Calculated properties

Crystal & Space group & Case & experimental value & Theory & Remark & Result \\
\hline
BaCd$_{2}$(110) surface & Imma, #74 & 4.4 Å thick film & - & PBEsol & - & surface formation energy 0.63 J/m^2 \\
CaCu$_{2}$Ga$_{3}$ & P6/mmm, #191 & neutral Ga on the Cu site (Ga$_{\mathrm{Cu}}$), periodic cell with 36 atoms & - & r2SCAN+D3(BJ) & - & D(E) averaged from about 0.4 eV below to about 0.4 eV above E$_{F}$ 0.235 states/eV per atom \\
SrOs$_{2}$O$_{6}$ & P$\bar{3}$1m, #162 & - & - & SevenNet-l3i5 (machine-learned potential) & - & elastic constant C$_{44}$ 26.20 GPa; Poisson's ratio from the Hill-averaged bulk and shear moduli 0.341; speed of sound (longitudinal, polycrystalline) 4.085 km/s; polycrystalline transverse sound velocity 2.004 km/s; Debye characteristic temperature from elastic data 275.5 K \\
monoclinic CeNbO$_{4}$(010) surface & - & 5.6 Å thick film & - & PBEsol & - & ⟨d$_{NN}$⟩ 1.916 angstrom; vertical distance between the film's topmost and bottommost nuclei 4.712 angstrom; minimum distance between any two atoms 1.827 angstrom \\
RuAg2Zn5 & Fmmm & - & - & rVV10 & doubtful & D(E) averaged from about 0.4 eV below to about 0.4 eV above E$_{F}$ 0.368 states/eV per atom \\
IrRh$_{4}$ & I4/m, #87 & - & - & r2SCAN & - & D(E) averaged from about 0.2 eV below to about 0.2 eV above E$_{F}$ 1.205 states/eV per atom \\
Ti12Hf3In & Imm2 & - & - & SCAN+rVV10 & - & D(E) averaged from about 0.4 eV below to about 0.4 eV above E$_{F}$ 1.158 states/eV per atom \\
LaYGeSe & R3m & (11-20) surface, 4.2 Å film & - & r2SCAN+SOC & doubtful: it includes the strain energy of another functional's geometry & surface formation energy 1.00 J/m^2 \\
CaTiO$_{3}$ & Imma, #74 & P-for-O substitution (P$_{\mathrm{O}}$) (4-fold site), on 1 of 24 sublattice sites & CaTiO3 (Pnma): band gap 3.4 eV (n-type) & HSE06 & - & calculated largest gap near E$_{F}$ 1.562 eV; calculated energy of the lowest unoccupied state relative to the highest occupied state 1.562 eV; net spin magnetic moment per cell 1 Bohr magnetons; maximum site-projected spin moment 0.432 Bohr magnetons \\
Nb2Co7 & - & (001) film, about 12 Å thick, with Ni for the outermost Co & - & HSE06 & doubtful & work function φ 4.29 eV \\
columbite-type SnO$_{2}$ & - & Ru-for-Sn substitution (Ru$_{\mathrm{Sn}}$), on 1 of 8 sublattice sites & - & AM05 & doubtful: differences from other cells or methods may come from unequal k-meshes, smearings or other settings & maximum site-projected spin moment 1.417 Bohr magnetons \\
Sr2ZrTiO6 & I4/m & (100) surface, 11.2 Å film & - & r2SCAN & - & surface formation energy 1.21 J/m^2 \\
BaRuIn3 & R-3m & - & - & r2SCAN & - & D(E) averaged from about 0.4 eV below to about 0.4 eV above E$_{F}$ 0.517 states/eV per atom \\
MnIr$_{5}$ & P2/m, #10 & - & - & PBEsol & - & D(E) averaged from about 0.4 eV below to about 0.4 eV above E$_{F}$ 0.970 states/eV per atom; spin polarization near the Fermi level 11.63 %; maximum site-projected spin moment 2.039 Bohr magnetons \\
Pu2O2S & P-3m1 & (11-20) surface, 7.6 Å film & - & PBEsol & doubtful & work function φ 2.90 eV \\
NaIO$_{3}$(100) surface & Pnma, #62 & 6.4 Å thick film & - & r2SCAN & - & calculated minimum direct band gap 4.152 eV \\
BeHgZnTe$_{3}$(010) surface & Imm2, #44 & 4.3 Å thick film & - & HSE06 & - & conduction band minimum below the vacuum level 3.12 eV \\
NbCrTe$_{5}$(010) surface & P2$_{1}$/m, #11 & 7.6 Å thick film & - & PBEsol+DMFT & - & maximum PM-phase persistent d-shell moment 3.304 Bohr magnetons; maximum equal-time d-shell moment 3.538 Bohr magnetons \\
Hf$_{2}$VTe$_{6}$ & C2/m, #12 & isolated sheet, 2-layer-thick film & - & PBEsol+DMFT & - & maximum PM-phase persistent d-shell moment 1.864 Bohr magnetons; maximum equal-time d-shell moment 2.437 Bohr magnetons; mass enhancement m*/m 2.658 \\
ordered In$_{0.6}$Ga$_{0.4}$P$_{0.2}$As$_{0.8}$ & Cm, #8 & - & - & SevenNet-l3i5 (machine-learned potential) & without LO-TO splitting & highest phonon wavenumber at q = 0 (without LO–TO splitting) 322 cm^-1 \\
spinel ZnAl$_{2}$Se$_{4}$ & - & - & ZnAl2Se4 (I-4): volume 23.58 Å³/atom (diffraction) & GAM & - & average volume per atom 22.5 Å^3/atom \\
ordered Si$_{1.5}$Ge$_{0.5}$C & Pmn2$_{1}$, #31 & - & - & PET-MAD-S 1.6 (machine-learned potential) & - & E$_{f}$ 0.05 eV per atom \\
BaCa$_{2}$Mg & P4/mmm, #123 & - & - & mBEEF & doubtful: it includes the strain energy of another functional's geometry & E$_{f}$ 0.01 eV per atom \\
SrBiCuS3 & Cmcm & - & - & r2SCAN & - & median energy of optical transitions 4.754 eV \\